First-principles data

Within PBEsol, CoIn8 in P-62m, No. 189 ((0001) in-plane biaxial strain of +1.5%) is found to have a density of states within about 0.2 eV of the Fermi energy of 0.443 states/eV per atom and a mean in-plane normal stress in the tension-positive convention of 1.028 GPa.
CaYSeS in P4mm, No. 99 was studied in HSE06, where its density of states within about 0.2 eV of the Fermi energy equals 0.251 states/eV per atom.
Within SevenNet-0 (machine-learned potential), MgCd5Se3Te3 in Pm, No. 6 is found to have a lowest q = 0 optical phonon frequency ν_opt (minus sign if imaginary) of 28.55 cm^-1.
Within LDA, Ti2Si2MoC5 in P3m1, No. 156 is found to have a density of states within about 0.2 eV of the Fermi energy of 0.386 states/eV per atom.
In experiments on unstrained ZnO2 (Pa-3), the density is 5.5 g/cm³. In experiments on unstrained ZnO2 (cubic, Pa-3), a = 4.871 Å (X-ray diffraction). Within HSE06, pyrite-type ZnO2 (under uniaxial strain of -3% in the [111] direction) is found to have a cell parameter a of 4.878 angstrom, a calculated density of 5.579 g cm⁻³, a mean nearest-neighbor separation of 1.671 angstrom, a shortest center-to-vertex distance in the Zn coordination polyhedron of 2.098 angstrom, a longest Zn bond length in the first coordination shell of 2.117 angstrom and a ⟨ε⊥⟩ of 0.903 %.
K2SnSeTe in P21/m, No. 11 was studied in r2SCAN, where its median ħω of optical transitions equals 3.521 eV.
IrSnTe4 in P2/m, No. 10 was studied in SCAN, where its density of states within about 0.2 eV of the Fermi energy equals 0.347 states/eV per atom.
Within sX-LDA, Au2Mg in P63/mmc (on the lattice of Au2Al) is found to have a density of states within about 0.2 eV of the Fermi energy of 0.246 states/eV per atom.
Within LDA+U, ScTiTaO6 in P-31c, No. 163 is found to have a hole effective mass mh* harmonically averaged over directions of 1.186 m0.
Within SCAN+rVV10, Cs2Rh2NiS4 in Cmcm, No. 63 is found to have a maximum atom-resolved spin moment of 0.755 μ_B.
In experiments on Sr2YTaO6 (P21/c) at ambient pressure, the band gap is 4.7 eV (powder, diffuse reflectance). double perovskite Sr2YTaO6 (at 8 GPa) was studied in GLLB-SC, where its calculated lowest direct bandgap equals 6.972 eV.
Within MACE-MPA-0 (machine-learned potential), TlKIn2O2 in Cm, No. 8 is found to have an E_form of -1.0 eV/atom.
Au2SO3 in P21/c, No. 14 was studied in r2SCAN (remark: doubtful), where its conduction-band effective mass equals 1.23 m0.
Within LDA, Sc4SiGe3 in P-1, No. 2 (P-1 atomic arrangement with 50% mixed pairs) (remark: doubtful: it includes the strain energy of another functional's geometry) is found to have a ΔE vs. Cm order of -0.391 meV/atom.
C5H6N2O5 in P-1 was studied in r2SCAN+D3(BJ), where its hole effective mass mh* harmonically averaged over directions equals 2.183 m0.
SrMgZnF6 in P312 (-1% biaxial strain in the (0001) plane) was studied in vdW-DF, where its calculated VBM–CBM gap equals 5.9 eV.